Formula; Space group; Case; Theory; Remark; Result; measured
NaMnBi; P4/nmm; biaxially strained by +1.5% in the (110) plane, cell otherwise fixed; TASK; -; "hole mass (harmonic mean over directions) 0.316 m_e; largest spin moment on one atom 4.352 μB"; unstrained NaMnBi (P4/nmm): ordered moment 4.5 μB (for Mn, give or take 0.1, at 16 K, by neutron diffraction)
Ga3AlO6; Cm; +1% biaxial strain in the (100) plane, other dimensions held; PBE; -; "hole mass (harmonic mean over directions) 3.823 m_e; energy relative to the unstrained cell 2.179 meV/atom; mean in-plane stress, positive in tension 3.644 GPa"; -
LuZn3PAs2; P-6m2; uniaxial strain ε = +1% along [0001]; PBEsol+U; doubtful; hole mass (harmonic mean over directions) 0.190 m_e; -
Cu2AlGaS4; I-4; biaxially strained by -1% in the (001) plane; LDA; -; hole mass (harmonic mean over directions) 0.453 m_e; -
spinel CdAl2O4; -; uniaxial strain ε = +1.6% along [001]; PBEsol; doubtful; hole mass (harmonic mean over directions) 0.996 m_e; -
cubic SrTiO3; Pm-3m; biaxially strained by -4.5% in the (111) plane; r2SCAN; -; "hole mass (harmonic mean over directions) 1.132 m_e; energy relative to the unstrained cell 64.59 meV/atom; mean in-plane stress, positive in tension -20.41 GPa"; -
ScGa2PO7; Cm; uniaxial strain ε = +1.5% along [010]; PBE; doubtful; hole mass (harmonic mean over directions) 3.896 m_e; -
RbKAl2Br8; Cmmm; -; rVV10; -; hole mass (harmonic mean over directions) 2.480 m_e; -
KCdCO3F; P-6m2; -; LDA; doubtful; hole mass (harmonic mean over directions) 6.054 m_e; -
CdGa2S4; Cccm; -; PBEsol; doubtful; hole mass (harmonic mean over directions) 0.966 m_e; CdGa2S4 (I-4): hole mass 0.59 m_e (single crystal, 10 K, analysis of measured exciton spectra)
NaBr; Fm-3m; keeping the AgBr lattice; revPBE+D3(BJ); -; hole mass (harmonic mean over directions) 0.918 m_e; -
protoenstatite (MgSiO3); -; biaxially strained by -1.5% in the (010) plane; LDA; -; "hole mass (harmonic mean over directions) 2.422 m_e; energy relative to the unstrained cell 3.674 meV/atom; mean in-plane stress, positive in tension -3.554 GPa"; -